According to SOGGA11, Zr3TiC2Ga2 [P3m1] (at the lattice parameters of Zr3TiC2Sn2) has a N(E) within ~0.2 eV of EF of 0.345 states/eV per atom. At the GGA-PBEsol level, YMn2GeSi [I4mm] shows a lattice constant a of 3.865 Å, a c-axis length of 10.44 Å, a D_calc of 6.381 g/cc and an average nearest-neighbour interatomic distance of 2.475 Å. According to GGA-PBEsol, AlCuAg2 [P4/mmm] (at the lattice parameters of Ni2CuAl) has an average nearest-neighbour interatomic distance of 2.477 Å and a mean Ag-site bond distance (CN = 12) of 2.510 Å. According to GGA-PBEsol, Fe3Pt2CoMn2 [Amm2] has a formation energy of -0.03 eV/atom. According to HSE, PbMn2Cl6 [P-31m] (-2% uniaxial strain along [0001]) (remark: doubtful: the k-points may have missed a band edge, or a crossing of bands) has a calculated E_gap of 4.27 eV. According to HSE, Pb2Mg5SrO [Cm] has a calculated E_gap of 0.00 eV. According to r²SCAN, MnCd4S4Se [I-4] (moments aligned ferromagnetically) has a harmonic mean of the directional hole effective masses of 0.336 m0 and a largest local spin magnetic moment μ_spin of 4.374 μ_B. According to SCAN+rVV10, Co5Ni3 [Cmmm] (+2.25% uniaxial strain along [100]) has a N(E) within ~0.2 eV of EF of 0.792 states/eV per atom, a degree of spin polarisation around EF of -65.55 % and a largest local spin magnetic moment μ_spin of 1.996 μ_B. At the SevenNet-l3i5 (machine-learned potential) level, Al5InAs3P3 [P3m1] (uniaxially strained by -2.25% along [11-20]) shows a total energy per atom referenced to zero strain of 3.311 meV per atom and a stress along the uniaxial loading direction (positive for tension) of -2.057 GPa. Experiment gives C6H8N2O2 (P21/c) at ambient pressure a volume of 8.64 Å³/atom (173 K, diffraction). At the rVV10 level, C6H8N2O2 [P21/c] (at 1.5 GPa) shows a volume per atom of 7.9 A^3/atom. At the SevenNet-l3i5 (machine-learned potential) level, Co4Ir2MoTi [Cmmm] shows a bulk modulus K of 193 GPa. At the DFT-LDA level, InAlTe2 [R-3m] shows a N(E) within ~0.2 eV of EF of 0.197 states/eV per atom and a Fermi velocity averaged over the Fermi surface of 6.822 10⁵ m/s. At the GGA-PBEsol level, ZrSeTe [I2_12_12_1] (uniaxially strained by -0.5% along [010]) shows a median optical excitation energy of 3.202 eV, a total energy per atom referenced to zero strain of 0.052 meV per atom and a stress along the uniaxial loading direction (positive for tension) of -0.088 GPa. According to EAM (force field), Co5Pd [P4/mmm] (+3% biaxial strain in the (110) plane) has a volume per atom of 12.1 A^3/atom. According to rVV10, Fe4MoV5 [P4/mmm] (remark: doubtful) has a total magnetic moment per atom of 0.26 Bohr magnetons per atom. According to PET-OMat-S (machine-learned potential), PbTeWO6 [P3] has a single-crystal elastic constant C44 of 19.17 GPa, a Poisson's ratio (Voigt–Reuss–Hill average) of 0.260, a speed of sound (longitudinal, polycrystalline) of 3.287 km/s, a speed of sound (shear waves, polycrystal) of 1.872 km/s and a Debye temperature derived from elastic moduli of 245.2 K. At the GGA-PBEsol level, H8NC3Cl [P21/c] (-1.2% uniaxial strain along [010]) shows a calculated lowest direct band-gap energy E_dir of 5.785 eV. According to r2SCAN+rVV10, Mo2PtSe4Te2 [P3m1] has a formation energy of -0.29 eV/atom. According to MACE-MPA-0 (machine-learned potential), Ga4Si3GeO14 [R-3m] has a single-crystal elastic constant C44 of 137.0 GPa, a Poisson's ratio (Voigt–Reuss–Hill average) of 0.279, a speed of sound (longitudinal, polycrystalline) of 8.316 km/s, a speed of sound (shear waves, polycrystal) of 4.602 km/s and a Debye temperature derived from elastic moduli of 725.5 K. According to DFT-LDA, ordered Ta0.5Nb0.5C [C2/m] (R-3m ordered phase) has a N(E) within ~0.4 eV of EF of 0.339 states/eV per atom. At the MACE-MPA-0 (machine-learned potential) level, AuMn3N [P-4m2] shows a Voigt–Reuss–Hill shear modulus of 71.74 GPa, a Hill Young's modulus EH of 180.8 GPa, a Poisson's ratio (Voigt–Reuss–Hill average) of 0.260, a speed of sound (longitudinal, polycrystalline) of 4.718 km/s, a speed of sound (shear waves, polycrystal) of 2.685 km/s and a Debye temperature derived from elastic moduli of 382.5 K. Experiment gives unstrained GeO2 (rutile, P42/mnm) a band gap of 4.6 eV (single crystal, spectroscopic ellipsometry). At the HSE level, alpha-PbO2-type GeO2 [Pbcn] (-3% biaxial strain in the (010) plane, other dimensions held) shows a calculated lowest direct band-gap energy E_dir of 5.010 eV, a total energy per atom referenced to zero strain of 36.41 meV per atom and an average in-plane stress (σxx + σyy)/2 (tensile > 0) of -22.04 GPa. As measured, PdTe (kotulskite, P63/mmc) has a formation enthalpy of -37.7 kJ/mol, or -0.195 eV/atom (298.15 K). At the optB88-vdW level, PdTe (palladium monotelluride) [F-43m] shows a formation energy of -0.02 eV/atom. At the HSE03 level, Y2MgS3 [P-3m1] shows a volume per atom of 20.0 A^3/atom.